First-principles data

Calculations on K2SrB3CN2 (C2) with r²SCAN+rVV10 yield an atomic volume of 24.8 Å³ per atom.
With r2SCAN, we obtain for pyrochlore Pb2Ho2O7 an atomic volume of 13.7 Å³ per atom.
With r2SCAN, we obtain for KNb12C8Se8 (P63/mmc) an atomic volume of 17.8 Å³ per atom.
With r²SCAN+rVV10, we obtain for Mo2Te3S (P63/mmc) an atomic volume of 24.0 Å³ per atom.
Calculations on CaV4O9 (P4/n) with HSE06 yield an atomic volume of 12.6 Å³ per atom. Experiment gives CaV4O9 (P4/n) a volume of 12.42 Å³/atom (diffraction).
With r²SCAN+rVV10, we obtain for LiSr4BiTe3 (Pbcm) an atomic volume of 34.8 Å³ per atom.
Calculations on NaGe10MoTe8Se4 (P3m1) with HSEsol yield an atomic volume of 24.9 Å³ per atom.
With r2SCAN, we obtain for SrCaY2Co2Ru2Si4 (P4mm) an atomic volume of 21.0 Å³ per atom.
With r2SCAN, we obtain for AcTh2Ru3 (Pmmn) an atomic volume of 23.3 Å³ per atom.
Calculations on Mo2AlC (P-6m2) with r2SCAN yield an atomic volume of 13.1 Å³ per atom.
Calculations on Mn9Ga8S20 (P3m1) with r2SCAN yield an atomic volume of 21.6 Å³ per atom.
With r²SCAN+U, we obtain for α-cobalt metavanadate (C2/m) an atomic volume of 11.2 Å³ per atom. When CoV2O6 (C2) is measured, the volume is 11.12 Å³/atom (diffraction).
With r2SCAN, we obtain for BiSc2SbO6 (R3) an atomic volume of 14.6 Å³ per atom.
With r2SCAN, we obtain for CsCu3O2 (P-3m1) an atomic volume of 21.0 Å³ per atom. Measurements on it find a volume of 21.65 Å³/atom (diffraction).
With r2SCAN, we obtain for LiNi7Mo8O32 (Pm) an atomic volume of 12.1 Å³ per atom.
With r²SCAN+rVV10, we obtain for rock-salt aluminum nitride an atomic volume of 8.2 Å³ per atom. Experimentally, AlN (P63mc) has a volume of 10.43 Å³/atom (diffraction).